Simulation summary

GaNi2 in I4/mcm, P = 8 GPa; DFT-HSE06 (remark: without LO-TO splitting); highest Γ-point phonon frequency: 371 cm-1
Hg3Mg2Te5 in I-4m2; DFT-PBEsol (remark: without LO-TO splitting); highest Γ-point phonon frequency: 269 cm-1
beta-silver tetraiodocadmate in I-42m; PET-OMat-S (machine-learned potential) (remark: without LO-TO splitting); highest Γ-point phonon frequency: 132 cm-1
aluminium diboride (AlB2) in P6/mmm, +0.5% uniaxial strain parallel to [0001]; DFT-HSE06 (remark: without LO-TO splitting); highest Γ-point phonon frequency: 1015 cm-1; vs lab value: unstrained AlB2 (hexagonal AlB2-type, P6/mmm): highest zone-centre phonon 980 cm⁻¹ (Raman scattering)
In2Ga2P3As in P3m1; DFT-PBEsol (remark: without LO-TO splitting); highest Γ-point phonon frequency: 366 cm-1
zinc-blende ZnSe in F-43m, -1.5% uniaxial strain along [001]; DFT-r2SCAN (remark: without LO-TO splitting); highest Γ-point phonon frequency: 206 cm-1; vs lab value: unstrained ZnSe (zinc blende, F-43m): highest zone-centre phonon 205 cm⁻¹ (powder, 300 K, Raman scattering)
MoBaF6 in R-3; DFT-HSE06 (remark: without LO-TO splitting); highest Γ-point phonon frequency: 634 cm-1
SnHfS2Se2 in Pm; r²SCAN+rVV10 (remark: without LO-TO splitting); highest Γ-point phonon frequency: 316 cm-1
TlCdAsCl6 in P312; DFT-r2SCAN (remark: without LO-TO splitting); highest Γ-point phonon frequency: 256 cm-1
α-vanadia, +4.5% uniaxial strain parallel to [010]; DFT-r2SCAN (remark: without LO-TO splitting); highest Γ-point phonon frequency: 1029 cm-1; vs lab value: unstrained V2O5 (Pmmn): highest zone-centre phonon 992 cm⁻¹ (Raman spectroscopy)
C54 TiGe2 in Fddd, +0.5% biaxial strain in the (001) plane; DFT-r2SCAN (remark: without LO-TO splitting); highest Γ-point phonon frequency: 313 cm-1
tin monotelluride (SnTe) in R-3m; optB88-vdW (remark: without LO-TO splitting); highest Γ-point phonon frequency: 160 cm-1
chalcopyrite silver indium disulfide, applied [100]–[001] shear of +3%; DFT-PBEsol (remark: without LO-TO splitting); highest Γ-point phonon frequency: 313 cm-1
bismuth thioiodide (BiSI) in P2_1/m; vdW-DF-C09 (remark: without LO-TO splitting); highest Γ-point phonon frequency: 248 cm-1; vs lab value: BiSI (Pnma): highest zone-centre phonon 284 cm⁻¹ (film, Raman)
Sn2CdO5 in Cmcm; DFT-PBEsol (remark: without LO-TO splitting); highest Γ-point phonon frequency: 717 cm-1
SnTiZrS6 in P3m1, +1% uniaxial strain parallel to [11-20]; HSE06+D3(BJ) (remark: without LO-TO splitting); highest Γ-point phonon frequency: 390 cm-1
AlCu2Ti in Fm-3m, biaxially strained by +2% in the (110) plane, cell otherwise fixed; PET-OMAD-S (machine-learned potential) (remark: without LO-TO splitting); highest Γ-point phonon frequency: 273 cm-1
RbK4CuO2Se in P4/mmm; DFT-PBEsol (remark: without LO-TO splitting); highest Γ-point phonon frequency: 633 cm-1
cubic cuprous nitride; DFT-r2SCAN (remark: without LO-TO splitting); highest Γ-point phonon frequency: 668 cm-1; vs lab value: Cu3N (cubic anti-ReO3, Pm-3m): highest zone-centre phonon 629.1 cm⁻¹ (film, FTIR reflectivity and transmissivity)
cubic zinc(II) sulfide; DFT-PBEsol (remark: without LO-TO splitting); highest Γ-point phonon frequency: 280 cm-1; vs lab value: highest zone-centre phonon 277 cm⁻¹ (Raman scattering at room temperature)
Zn6STe5 in C222; PET-OMAD-S (machine-learned potential) (remark: without LO-TO splitting); highest Γ-point phonon frequency: 274 cm-1
InSeF in C2/m; r²SCAN+D3(BJ) (remark: without LO-TO splitting); highest Γ-point phonon frequency: 380 cm-1
ReCaF6 in R-3; HSEsol (remark: without LO-TO splitting); highest Γ-point phonon frequency: 683 cm-1
Zn3MgS3Te in Pmn2_1; MACE-MPA-0 (machine-learned potential) (remark: without LO-TO splitting); highest Γ-point phonon frequency: 305 cm-1